## HfZr3Si4O4 [I4mm]
DFT-PBEsol results
volume: 12.9 Å³ per atom

## Na3BiSe3 [P213]
PET-OMAD-S (machine-learned potential) results
volume: 24.8 Å³ per atom

## ordered CdS$_{0.5}$Te$_{0.5}$ [P3m1, trigonal]
DFT-r2SCAN results
volume: 30.1 Å³ per atom

## O4 Os1 Sr1 Zn1 [I4mm, tetragonal]
revPBE results
volume: 13.6 Å³ per atom

## O6 Pb2 Sc1 Ta1 [Pmm2, orthorhombic]
CHGNet 0.3.0 (machine-learned potential) results
volume: 14.2 Å³ per atom

## Cd2 Cl2 Cu1 O2 [I4/mmm, tetragonal]
DFT (LDA) results
volume: 14.4 Å³ per atom

## 2H-Si$_{0.5}$Ge$_{0.5}$
Tersoff (force field) results
volume: 21.3 Å³ per atom

## GaAlAs2 [P1], Cm order
DFT-PBEsol results
remark: doubtful: it relaxed to a cell whose proportions differ from the given one's by over 8%
volume: 22.8 Å³ per atom

## Mg1 O6 W1 Zn2 [I4/m, tetragonal]
DFT-r2SCAN results
volume: 10.8 Å³ per atom

## Hg3 Mg1 Se8 Ti2 [C2, monoclinic]
DFT-PBE results
volume: 28.9 Å³ per atom

## ZrSi2 [Cmcm], -0.5% biaxial strain in the (001) plane
vdW-DF2 results
volume: 18.0 Å³ per atom
measured: unstrained ZrSi2 (Cmcm): volume = 16.79 Å³/atom (diffraction)

## ordered W$_{0.5}$Mo$_{0.5}$O$_3$ [P4/mmm, tetragonal], under an applied pressure of 3 GPa
DFT-PBEsol results
volume: 13.5 Å³ per atom